First-principles data

Task: estimate the PET-OMat-S (machine-learned potential) result for Ta$_3$Nb$_2$C$_5$ [C2/m].
Answer: Hill shear modulus 174.8 GPa, Hill-averaged Young's modulus 439.6 GPa and ν$_{VRH}$ 0.257

Task: estimate the WC result for the (11-20) surface of CrPtTe2 [P-3m1] (8.3 Å film).
Answer: magnetization M 0.80 μB per atom

Measurements on AlAs (zincblende, F-43m) find an electron affinity of 3.5 eV (298 K).
Task: estimate the HSE06@PBE result for the zincblende aluminum arsenide(110) surface [F$\bar{4}$3m] (14.2 Å thick film).
Answer: electron affinity (EA) 4.21 eV

Q: What does PBEsol give for In$_2$Al$_2$PAs$_3$ [Amm2]?
A: The bulk elastic modulus is 67 GPa.

Q: What does PBEsol give for a thin film exposing the (001) face of TiAu$_2$ (roughly 13 Å in thickness, outermost Au sites occupied by Pd)?
A: The mean NN distance is 2.710 Å, the thickness t measured between outermost atomic centres is 10.96 Å and the distance from a substituted site to the nearest host atom in the film is 2.658 Å.

Task: estimate the PBEsol result for the zinc oxide(110) surface [F$\bar{4}$3m] (6.4 Å thick film).
Answer: mean NN distance 1.903 Å, geometric slab thickness excluding atomic radii 4.879 Å and shortest nearest-neighbor distance 1.858 Å

Task: estimate the PBE result for the (11-20) surface of In2CTe [R3m] (4.0 Å film).
Answer: electron affinity (EA) 3.98 eV

Q: What does r2SCAN give for a neutral manganese-site vacancy (V$_{\mathrm{Mn}}$) in CsCl-type MnPd (supercell of 32 atoms, under manganese-rich conditions)?
A: The ΔE$_f$ is 1.64 eV.

Task: estimate the PBE+D3 result for Cs$_2$CaZnBr$_6$ [Fm$\bar{3}$m].
Answer: theoretical E$_g$ 2.41 eV

Q: What does PBE give for the (100) surface of LiP5 [Pna21] (10.5 Å film)?
A: The ionisation energy is 4.57 eV.

Q: What does rigid-ion Morse (force field) give for ZrTiO4 [Pmma]?
A: The V/N is 13.0 Å^3/atom.

Measurements on Pt (Fm-3m) find a = 3.92 Å (fcc) and a density of 21.45 g/cm³ (pure).
Q: What does r2SCAN give for fcc platinum?
A: The unit-cell parameter a is 3.940 Å, the crystal density is 21.18 g cm⁻³, the mean NN distance is 2.786 Å and the shortest nearest-neighbor distance is 2.786 Å.

Q: What does PBE give for Mn$_2$P$_2$As$_3$Cl$_3$ [P31m]?
A: The DOS within ~0.2 eV of E$_F$ is 0.158 states/eV per atom, the spin polarisation in the vicinity of the Fermi level is -7.32 % and the largest local spin magnetic moment μ$_{spin}$ is 3.945 μ_B.

Task: estimate the mBJ result for SnSiGe$_2$ [Pmm2].
Answer: theoretical highest occupied to lowest unoccupied eigenvalue gap 0.108 eV

Task: estimate the PBEsol result for the (11-20) surface of ZrV2CN2 [P3m1] (4.5 Å film).
Answer: DOS within ~0.2 eV of E$_F$ 0.664 states/eV per atom

Task: estimate the PBEsol result for Al substituting for Si (next to 3 Co, 6 Ru and 2 Si) in RuCoSi [P-62m] (1 in 9).
Answer: DOS within ~0.4 eV of E$_F$ 1.108 states/eV per atom, spin polarisation in the vicinity of the Fermi level -39.41 %, net μ$_{spin}$ per cell 15.09 μ_B and largest local spin magnetic moment μ$_{spin}$ 1.292 μ_B